When PuPd6Hg (P4/mmm) is calculated with r²SCAN, the density of states at the Fermi level with spin-orbit coupling is 0.36 per eV per atom.
When YCuAl3 (I4mm) is calculated with r²SCAN, the absorption cross section per particle volume (C_abs/V) for a small sphere immersed in water, 400 to 700 nm is 12 μm²/μm³ and the absorption cross section per particle volume (C_abs/V) for a small sphere immersed in water, 700 to 1350 nm is 4.6 μm²/μm³.
When Mn2WSi (Fm-3m) is calculated with r²SCAN, the interband imaginary permittivity ε″ at 0.5 eV is 1.0, the interband imaginary permittivity ε″ at 0.75 eV is 2.2, the interband imaginary permittivity ε″ at 1 eV is 2.1, the interband imaginary permittivity ε″ at 1.25 eV is 2.9, the interband imaginary permittivity ε″ at 1.5 eV is 13 and the interband imaginary permittivity ε″ at 2 eV is 37.
We ran r²SCAN on Rb2AmP4O12 (I-4) and found that its number of electrons in occupied 3p states per P atom is 0.8, its mean energy of the filled phosphorus 3p states measured from the valence band edge is -9.16 eV, its number of electrons in occupied 2p states per O atom is 4.5 and its mean energy of the filled oxygen 2p states measured from the valence band edge is -7.51 eV.
We ran HSE on C6H6N4 (P21/c) and found that its calculated lowest direct bandgap is 4.63 eV and its calculated band gap including spin-orbit coupling is 4.61 eV.
We ran r2SCAN+rVV10 on Cs3NpO2Cl4 (C2/c) and found that its atomic volume is 31.3 Å3/atom. In experiments on it, the volume is 31.91 Å³/atom (diffraction).
We ran r2SCAN+rVV10 on C10H10CdCl4N2 (C2/c) and found that its energy above the ground-state hull is 182 meV per atom, its energy of cohesion is 4.64 eV per atom and its D_calc is 2.21 g/cc.
When CaAuBr4 (P21/c) is calculated with r2SCAN+rVV10, the hole DOS mass m_dh is 5.7 m0, the N_v at 300 K is 3.5e+20 cm^-3 and the energy separation to the next valence band of the same spin is 0.00 eV.
We ran r²SCAN on HfNi12Zn3 (P4/mmm) and found that its number of electrons in occupied 5d states per Hf atom is 3.3, its normalized first moment of the occupied Hf 5d projected density of states about E_F is -3.15 eV, its number of electrons in occupied 3d states per Ni atom is 8.9, its normalized first moment of the occupied Ni 3d projected density of states about E_F is -1.90 eV, its number of electrons in occupied 3d states per Zn atom is 10 and its normalized first moment of the occupied Zn 3d projected density of states about E_F is -7.21 eV.
We ran r2SCAN shifted to the HSE06 gap on K2AgAsO4 (I-4) and found that its RI (long-wavelength limit) is 1.71, its clamped-ion dielectric permittivity ε(∞) is 2.91, its real part of the complex refractive index at 589 nm is 1.73, its zero-frequency electronic birefringence Δn(0) is 0.018, its Δn(589 nm) is 0.020 and its Abbe number (ν_d) is 36.
When Ta4V2C3As3 (C2/c) is calculated with r²SCAN, the elastic stiffness constant C44 is 168 GPa, the elastic stiffness constant C55 is 169 GPa, the elastic stiffness constant C66 is 118 GPa, the elastic stiffness constant C15 is 3.6 GPa, the elastic stiffness constant C25 is 3.8 GPa and the elastic stiffness constant C35 is 4.5 GPa.
We ran r²SCAN on RbAsF6 (rubidium hexafluoroarsenate(V)) (R-3) and found that its minimum arsenic–fluorine bond distance d_min is 1.74 Å and its minimum rubidium–fluorine bond distance d_min is 2.96 Å.
We ran r²SCAN on ZrFeGa (Imma) and found that its mean net atomic charge of Zr from Bader analysis is 1.25 e, its mean net atomic charge of Fe from Bader analysis is -0.54 e and its mean net atomic charge of Ga from Bader analysis is -0.71 e.
When Sc5Ag3 (P4/mmm) is calculated with r²SCAN, the volume dependence of the magnetic moment, ∂ln m/∂ln V is -0.47 and the bulk modulus is 75.5 GPa.
When Co4Ni3 (P63/m) is calculated with r²SCAN, the volume magnetization μ_0M is 1.49 T and the spin polarization at the Fermi level is -62 %.
When V4ZnC2S (P-6m2) is calculated with r²SCAN, the average interband ε₂ between 800 and 2500 nm is 40.